Simulation summary

PBEsol+D3(BJ) gives ordered Si1.5Ge0.5C (space group I-4m2, #119) a density of states within about 0.4 eV of the Fermi energy of 0.177 states/eV per atom.
RPBE+D3 gives the (11-20) surface of InGaAlP3 (space group P3m1) (4.0 Å film) (remark: doubtful: it includes the strain energy of another functional's geometry) a surface energy σ of 0.70 J m-2.
DFT-PBE predicts that ZnSiN2 (space group R3m) has an elastic constant C13 of 80.66 GPa, an elastic constant C33 of 340.5 GPa and an elastic constant C44 of 75.72 GPa.
DFT-PBE predicts that a (001)-oriented surface of rocksalt aluminium nitride (22.2 Å thick) has a computed E_gap of 3.30 eV. In experiments on bulk AlN (phase not stated), the band gap is 6.2 eV (298 K, second group's measurement, ±0.1 eV, optical absorption).
DFT-PBEsol predicts that a (110)-oriented surface of ordered Sc0.5In0.5N (space group P4/mmm, #123) (4.5 Å thick) has a surface energy σ of 1.03 J m-2.
DFT-PBEsol predicts that ordered Sc0.5In0.25Ga0.25N (space group Pmm2, #25) has a formation energy per atom of -0.99 eV atom⁻¹.
DFT-PBE predicts that a (11-20)-oriented surface of ordered Mg0.5Zn0.5O (space group P3m1, #156) (9.8 Å thick) (remark: doubtful: it includes the strain energy of another functional's geometry) has a surface energy σ of 1.32 J m-2.
DFT-PBEsol predicts that a neutral W vacancy (next to 4 Mo and 4 W) in W4Mo3 (space group I4/mmm, #139) (35-atom supercell, W-rich conditions) (remark: doubtful) has a formation energy E_f of 3.30 eV.
PW91 predicts that a (110)-oriented surface of thortveitite-type indium pyrosilicate (5.2 Å thick) has an electron affinity χ of 5.18 eV.
AM05 gives the (110) surface of RuFe2Ni (space group P4/mmm) (8.4 Å film) a density of states within about 0.2 eV of the Fermi energy of 1.515 states/eV per atom, a spin polarisation near the Fermi level of 0.44 % and a largest on-site spin moment of 2.981 μB.
PET-MAD-S 1.6+D3(BJ) (machine-learned potential) predicts that InBiSc2Te6 (space group Pm, #6) has a V/N of 31.1 A^3/atom.
DFT-PBEsol predicts that a (11-20)-oriented surface of CrZnTe2 (space group R-3m, #166) (3.9 Å thick) (remark: not the ground state) has an electron work function of 4.50 eV.
DFT-PBE gives N substituting for O (3-fold site) in NaLiNb2O6 (space group R3) (16.7% N) a total spin moment m_s of the cell of 1 μB and a largest on-site spin moment of 0.849 μB.
DFT-PBEsol predicts that a (001)-oriented surface of orthorhombic strontium hafnium oxide (space group Pnma, #62) (5.7 Å thick) has an electron affinity χ of 2.07 eV.
PET-OMat-S+D3(BJ) (machine-learned potential) gives a Te-for-Se substitution in HfSn2S5Se (space group P3m1, #156) (1/4 substitution) a ΔE_sub of 0.72 eV.
HSEsol gives a (100)-oriented surface of In2GaSb2As (space group Imm2, #44) (8.8 Å thick) an electron affinity χ of 3.66 eV.
vdW-DF gives a neutral Bi vacancy (5-fold site) in BiCl (bismuth(I) chloride) (space group C2/m, #12) (periodic cell with 24 atoms) a computed largest E_g near the Fermi energy of 0.700 eV and a computed occupied-unoccupied gap of 0.000 eV.
PBE0 predicts that ferroelectric lithium metaniobate has a computed E_gap of 5.73 eV. In the lab, LiNbO3 (R3c) shows a band gap of 3.88 eV (UV absorption edge).
DFT-r2SCAN gives a (110)-oriented surface of PbSnTe2 (space group P4/mmm, #123) (9.6 Å thick) an average nearest-neighbor distance ⟨d_NN⟩ of 3.115 Å, a film thickness measured between the outermost atomic centers of 6.430 Å and a shortest interatomic distance of 3.025 Å.
DFT-PBEsol predicts that Pt substituting for Cr in NaCrSe2 (space group R-3m) (14.3% Pt) (remark: doubtful: the moment doesn't fit the electron count, so bands are partly filled on this k-mesh) has a total spin moment m_s of the cell of 17.96 μB and a largest on-site spin moment of 2.797 μB.
optB88-vdW gives ordered Ba0.5Sr0.5F2 (space group R-3m, #166) a computed largest E_g near the Fermi energy of 6.394 eV and a computed occupied-unoccupied gap of 6.394 eV.
DFT-PBEsol predicts that a neutral Pt antisite on the Ni site in MoPtNi (space group Imm2, #44) (vs. pure elements, 27 atoms/cell) has a formation energy E_f of -0.19 eV.
DFT-PBE predicts that a (100)-oriented surface of ScAlO3 (scandium orthoaluminate) (space group C2/m, #12) (10.6 Å thick) has an average nearest-neighbor distance ⟨d_NN⟩ of 1.901 Å, a film thickness measured between the outermost atomic centers of 10.51 Å and a shortest interatomic distance of 1.820 Å.
DFT-PBEsol gives a neutral F vacancy in hieratite (KSF) (periodic cell with 36 atoms) a mean radial displacement of the defect's first coordination shell (positive outward) of -0.059 Å and a greatest distance moved by any host atom of 0.060 Å.
DFT-PBE predicts that a (110) film of BP (about 11 Å thick, with Sb for the outermost P) has an electron work function of 4.00 eV.
PBE+D3(BJ) gives the (11-20) surface of Ge3C (space group P-6m2) (9.1 Å film) (remark: doubtful: it includes the strain energy of another functional's geometry) a surface energy σ of 0.10 J m-2.
DFT-PBE gives Si2AsP3O14 (space group P1, #1) an electron effective mass of 0.74 m_0.
SevenNet-l3i5 (machine-learned potential) gives PbMg2S3O12 (space group P63/m, #176) a B_0 of 41 GPa.
DFT-r2SCAN gives a (100)-oriented surface of Mg5ZnO6 (space group C2/m, #12) (12.7 Å thick) an average nearest-neighbor distance ⟨d_NN⟩ of 2.093 Å, a film thickness measured between the outermost atomic centers of 10.63 Å and a shortest interatomic distance of 2.077 Å.
PBEsol+D3(BJ) gives a two-dimensional crystal of 2H-stannic sulfide (2L) an ionization potential (IP) of 6.71 eV. Measurements on SnS2 (P-3m1) find an ionisation energy of 6.44 eV (single crystal, 300 K, slight surface contamination, possible band bending, XPS).
WC gives a (11-20)-oriented surface of ordered Ga0.8Al0.2P0.8As0.2 (space group R3m, #160) (7.8 Å thick) an ionization potential (IP) of 5.28 eV.
AM05 predicts that a (11-20)-oriented surface of ordered ZnS0.2Se0.4Te0.4 (space group R3m, #160) (8.1 Å thick) has an electron affinity χ of 3.17 eV.